[HISS] PtAuNiGa (P4/nmm): electronic density of states near the Fermi level (within about 0.2 eV) = 0.281 states/eV per atom
[HSE12s] CaNiF6 (R-3) (remark: doubtful): electron band mass = 4.35 m₀
[PBEsol] Ca4Nb2O9 (P63/m): calculated smallest direct gap = 4.172 eV
[r²SCAN] ordered MgPbSb0.5P0.5As (P1): E_f = -0.21 eV per atom
[r²SCAN] Ta4Nb7 (P-1), -1.5% biaxial strain in the (001) plane, other dimensions held: electronic density of states near the Fermi level (within about 0.4 eV) = 1.324 states/eV per atom, E_strain = 10.85 meV/atom, mean biaxial stress (tension positive) = -6.303 GPa
[r²SCAN+rVV10] HfTaSnS6 (Cm): electronic density of states near the Fermi level (within about 0.2 eV) = 0.233 states/eV per atom
[LDA] Zn3SiO (Imma) (remark: doubtful: it includes the strain energy of another functional's geometry): E_f = -0.26 eV per atom
[PBEsol] Cu2SiS2Te (Imm2): E_f = -0.34 eV per atom
[PET-OMat-S (machine-learned potential)] Ti4PdCu (I422): relative energy vs. the P4/mmm polymorph = 132.7 meV/atom
[LDA] germanium selenide (P63/mmc), +1.2% biaxial strain in the (10-10) plane: atomic volume = 21.5 A^3/atom; vs experimental value: unstrained GeSe (Pnma): volume = 22.57 Å³/atom (diffraction)
[HSE06] Ba5BiAsO2 (Cm), on the lattice of Ba5BiSbO2: mean NN distance = 2.733 Å, average of the 8 shortest interatomic distances from the As site = 3.554 Å
[PBEsol+DMFT] MgMn3SeSTe2 (Cm), on the lattice of MgCd3SeSTe2: largest long-lived d-shell local moment in the paramagnetic state = 4.849 Bohr magnetons, highest instantaneous on-site magnetic moment of the d electrons = 4.864 Bohr magnetons